1. Hf2NiSn (P21/m): r²SCAN calculated bandgap 0.00 eV
2. BaGe2O5 (Cmce): HSE calculated bandgap 3.91 eV
3. Nb2AuGa3 (P6_3/mmc): r²SCAN calculated bandgap 0.00 eV
4. Li5RhO5 (C2/m): HSE calculated bandgap 0.00 eV
5. Ti2Pd3Ag (P4mm): r²SCAN calculated bandgap 0.00 eV
6. KSrBr3 (R-3): HSE calculated bandgap 5.81 eV
7. BaSr3Au2 (C2/m): r²SCAN calculated bandgap 0.00 eV
8. Fr2CeCl6 (P-3m1): r2SCAN+U calculated bandgap 2.02 eV
9. Ba7SnBi2O2 (I4/mmm): HSE calculated bandgap 0.17 eV
10. benzenesulfonamide (C6H7NO2S) (Pc): HSE calculated bandgap 4.92 eV
11. Cu2WS4 (P-42m): HSE calculated bandgap 2.17 eV [expt.: Cu2WS4 (I-42m): band gap 2.1 eV (powder, diffuse reflectance)]
12. LaGdS3 (Pnma): HSE calculated bandgap 1.64 eV